DFT results

With DFT-PBEsol, we obtain for ordered ZnS0.5Te0.5 in P3m1, #156 (biaxially strained by -1.2% in the (11-20) plane) a calculated electronic band gap of 0.21 eV. Measurements on unstrained ZnS0.5Te0.5 (alloy) find a band gap of 2.36 eV.
Calculations on LaLuO3 in R-3, #148 with DFT-HSE06 yield a calculated electronic band gap of 5.37 eV. In experiments on LaLuO3 (perovskite, Pnma), the optical gap is 5.6 eV.
With DFT-HSE06, we obtain for Y3Au2In in P4/mmm, #123 a calculated electronic band gap of 0.00 eV.
Calculations on ordered Ba0.5Sr0.5CuCrAs2 in C222, #21 with PBEsol+DMFT yield a calculated electronic band gap of 0.00 eV.
Calculations on Nb3Co2Cu in P-3m1, #164 (uniaxial strain ∥ [11-20]: -2%) with HISS yield a calculated electronic band gap of 0.00 eV.
With PBEsol+D3(BJ), we obtain for Ga2AlBAs4 in I-42m a calculated electronic band gap of 0.96 eV.
With DSH, we obtain for ScGaZnO4 in R3m, #160 a calculated electronic band gap of 5.59 eV.
Calculations on Si7C in Amm2 (-1% biaxial strain in the (010) plane) with DFT-HSE06 yield a calculated electronic band gap of 0.00 eV.
With r2SCANh, we obtain for MgBeZnSe3 in P3m1, #156 a calculated electronic band gap of 3.35 eV.
With HSE12s, we obtain for Cu2Al3 in P-3m1 a calculated electronic band gap of 0.00 eV.
With evGW@r2SCAN, we obtain for BaPtSeO6 in P312 a calculated electronic band gap of 4.84 eV.
With DFT-HSE06, we obtain for ordered Mg0.2Zn0.8O in I4/mmm, #139 (+1.5% biaxial strain parallel to (100), zero out-of-plane strain) a calculated electronic band gap of 2.84 eV. As measured, Mg0.2Zn0.8O (wurtzite, P63mc) has a band gap of 3.58 eV (film, 300 K, UV-Vis transmittance and reflectance).
Calculations on ordered GaP0.5As0.5 in P3m1, #156 with HISS yield a calculated electronic band gap of 1.99 eV. As measured, GaP0.5As0.5 (alloy, F-43m) has a band gap of 2.05 eV.
With rSCAN, we obtain for ordered Al0.5Ga1.5Te3 in P1, #1 a calculated electronic band gap of 1.05 eV.
Calculations on ordered Sn0.25Si0.75 in P-4m2, #115 (uniaxial [100] strain of +3%, laterally clamped) with GW (G0W0 from r2SCAN) yield a calculated electronic band gap of 0.76 eV.
Calculations on ordered Si2.5Ge1.5C in R3m, #160 with HSE12s yield a calculated electronic band gap of 0.00 eV.